## Ti2WGe6 (C222)
r2SCAN results
V/N: 15.4 Å3/atom

## CuNiCo (No. 156)
PBEsol results
V/N: 10.7 Å3/atom

## HgCdZn2Se4 (No. 111)
LDA results
V/N: 24.3 Å3/atom

## HfCr2 (P63/mmc)
MACE-MPA-0 (machine-learned potential) results
V/N: 15.1 Å3/atom

## PbTa3 (No. 223)
PBEsol results
V/N: 18.7 Å3/atom

## GaInZnTe4 (No. 82)
SevenNet-l3i5 (machine-learned potential) results
V/N: 33.3 Å3/atom

## WMoO6 (Imma)
r2SCAN results
V/N: 14.1 Å3/atom

## MnBi (P63/mmc)
PBE results
V/N: 23.0 Å3/atom
measured: volume 24.50 Å³/atom (diffraction)

## Zn5La (No. 191)
SevenNet-l3i5 (machine-learned potential) results
V/N: 18.5 Å3/atom
measured: volume 18.36 Å³/atom (296 K, diffraction)

## SnPbGeTe4 (No. 160)
rev-vdW-DF2 results
V/N: 31.2 Å3/atom

## rock-salt RbH (No. 225)
PBEsol results
V/N: 26.0 Å3/atom
measured: volume 27.50 Å³/atom (diffraction)

## W2Mo (P-3m1)
EAM (force field) results
V/N: 15.9 Å3/atom

## zinc-blende AlP (F-43m)
r2SCAN results
V/N: 20.5 Å3/atom

## TiNbO4 (No. 123)
MACE-MPA-0 (machine-learned potential) results
V/N: 10.2 Å3/atom

## hcp Cu (P63/mmc)
PBE results
V/N: 12.1 Å3/atom
measured: Cu (Fm-3m): volume 11.83 Å³/atom (diffraction)

## WTaSi4 (No. 65)
PBE results
V/N: 14.2 Å3/atom